First-principles data

When unstrained V2O5 (Pmmn) is measured, the volume is 12.80 Å³/atom (292 K, diffraction).
Task: estimate the SevenNet-0 (machine-learned potential) result for α-V2O5 in Pmmn (+3% biaxial strain in the (100) plane) (remark: doubtful: it relaxed to a cell whose proportions differ from the given one's by over 8%).
Answer: volume 15 Å³ per atom

Q: What does MACE-MPA-0 (machine-learned potential) give for TaCo2Al in P4/mmm (remark: doubtful: it relaxed to a cell whose proportions differ from the given one's by over 8%; without LO-TO splitting)?
A: The top optical phonon is 311 cm⁻¹.

In experiments on GaAlO3 (alloy, R-3c), the band gap is 6.45 eV (film, XPS energy-loss onset).
Q: What does LDA give for rhombohedral GaAlO3 in R-3 (R-3 order with 25% unlike pairs)?
A: The calculated band gap is 3.6 eV.

Task: estimate the PBE+D3(BJ) result for LaTeCl in P63mc.
Answer: density 5.104 g/cm³, mean distance to the nearest neighbour 3.001 Å, lattice constant a 4.750 Å, lattice constant c 10.06 Å and mean distance from the La site to its 6 nearest neighbours 3.060 Å

Q: What does HSE06@PBE give for monoclinic Li2TaNbO6 in C2 (+1% uniaxial strain along [010])?
A: The calculated smallest direct gap is 5.875 eV.

Task: estimate the PBE result for tetragonal ScBiO2Te in I4mm (remark: without LO-TO splitting).
Answer: top optical phonon 457 cm⁻¹

Task: estimate the LDA result for tetragonal Sr2ZrRuO6 in P4/mmm (remark: not the ground state).
Answer: net moment 0.0 μB per atom

Task: estimate the PBEsol result for trigonal Ni5Cu3Al4 in P3m1.
Answer: volume 12 Å³ per atom

Task: estimate the PET-OMat-S (machine-learned potential) result for trigonal Fe2Ni in P-3m1 (-2% biaxial strain in the (0001) plane).
Answer: energy relative to the unstrained cell 9.763 meV/atom and mean in-plane stress, positive in tension -7.005 GPa

Task: estimate the PBEsol result for L10 NiFe in P4/mmm (+1.6% uniaxial strain along [001], other dimensions held) (remark: without LO-TO splitting).
Answer: top optical phonon 286 cm⁻¹

Q: What does PW91 give for HfNiGe2Si2 in F222?
A: The density of states within about 0.2 eV of the Fermi level is 0.566 states/eV per atom.

Q: What does PBEsol give for Ag3Cu2NiSn2 in Pm?
A: The energy of formation is 0.0 eV per atom.

Task: estimate the LDA result for trigonal CaV2As2 in P-3m1.
Answer: volume 18 Å³ per atom

Task: estimate the PBEsol result for monoclinic YSc4InN6 in C2/m (+2.4% biaxial strain in the (001) plane) (remark: doubtful).
Answer: mean electron mass 0.32 electron masses

Q: What does PBE give for tetragonal HfVO4 in P-4m2?
A: The calculated band gap is 0.0 eV.

Task: estimate the GFN1-xTB (tight binding) result for beta-Si3N4 in P63/m (+1.6% biaxial strain in the (0001) plane).
Answer: energy relative to the unstrained cell 7.341 meV/atom and mean in-plane stress, positive in tension 6.365 GPa